DFT results

## orthorhombic GaAlNP (Pmc2₁, No. 26)
PBE results
V/N: 15.4 Å^3/atom

## orthorhombic SnSi₂O₆ (C222, No. 21)
r2SCAN results
V/N: 16.2 Å^3/atom

## rhombohedral NiCu₃ (R3̄m, No. 166)
MEAM (force field) results
V/N: 11.6 Å^3/atom

## rhombohedral BeNi (R3̄m, No. 166)
SevenNet-0 (machine-learned potential) results
V/N: 8.8 Å^3/atom

## CsCl-type nickel monoaluminide
PBE results
V/N: 12.1 Å^3/atom
expt.: volume 11.96 Å³/atom (diffraction)

## orthorhombic TiNi₅BSi₂ (Amm2, No. 38)
PBEsol results
V/N: 10.6 Å^3/atom

## ScTaO4 (Pc)
SevenNet-l3i5 (machine-learned potential) results
V/N: 11.3 Å^3/atom

## monoclinic BiSbTe₃ (P2/m, No. 10)
PBE+D3(BJ) results
V/N: 32.4 Å^3/atom

## gallium antimonide-I
PBEsol results
V/N: 28.6 Å^3/atom

## CaMgH4 (P21/m)
LDA results
V/N: 9.9 Å^3/atom

## antifluorite potassium selenide (Fm3̄m, No. 225)
PBE results
V/N: 38.4 Å^3/atom
expt.: volume 37.69 Å³/atom (diffraction)

## Sc3InN4 (C2/m)
PBEsol results
V/N: 11.5 Å^3/atom

## Li2ScNbS4 (P2/m)
PET-OMAD-S (machine-learned potential) results
V/N: 16.4 Å^3/atom

## cubic indium nitride
PBEsol results
V/N: 15.4 Å^3/atom
expt.: InN (P63mc): volume 15.39 Å³/atom (diffraction)

## MgAgAs-type YAuPb
PET-MAD-S 1.6 (machine-learned potential) results
V/N: 26.2 Å^3/atom
expt.: volume 25.39 Å³/atom (diffraction)

## CoPd (P-3m1)
LDA results
V/N: 12.4 Å^3/atom